When PdPtAuZn [I4/mmm] is calculated with LDA, the cell volume per atom is 14.5 Å³ per atom.
We ran r2SCAN on Pb₂SnZr₃O₉ [P4/mmm] and found that its cell volume per atom is 14.4 Å³ per atom.
We ran HSE06+D3 on C₂Cl₄N₃P [Cmcm] (-1.5% biaxial strain in the (010) plane) and found that its cell volume per atom is 20.1 Å³ per atom.
When NiSe₂ [C2/m] is calculated with PBEsol, the cell volume per atom is 17.2 Å³ per atom. Experimentally, NiSe2 (Pa-3) has a volume of 17.65 Å³/atom (diffraction).
When Zr₆IrBiSb [P6̄2m] is calculated with PET-OMat-S (machine-learned potential), the cell volume per atom is 22.4 Å³ per atom.
When Ga₃As₂Se [P3̄m1] is calculated with MS-B86bl, the cell volume per atom is 19.4 Å³ per atom.
We ran PET-OMAD-S+D3(BJ) (machine-learned potential) on C₁₀H₁₀Cl₂HgN₆O₂ [P1̄] (at 1.5 GPa) and found that its cell volume per atom is 9.7 Å³ per atom. Experimentally, C10H10Cl2HgN6O2 (P-1) at ambient pressure has a volume of 11.54 Å³/atom (298 K, diffraction).
When CoNi5 [P2/m] (+1.5% biaxial strain in the (100) plane) is calculated with MEAM (force field), the cell volume per atom is 11.2 Å³ per atom.
We ran PBEsol on V₂Co₃Ni₃ [Pmmm] and found that its cell volume per atom is 10.6 Å³ per atom.
When ordered BiSe₁.₇₅S₀.₂₅ [Cm] is calculated with rev-vdW-DF2, the cell volume per atom is 27.3 Å³ per atom.
When Ag₅Al₃ [P3m1] is calculated with PET-OMat-S (machine-learned potential), the cell volume per atom is 17.2 Å³ per atom.
We ran LDA on Al₃BN₂Sb₂ [Pm] and found that its cell volume per atom is 16.0 Å³ per atom.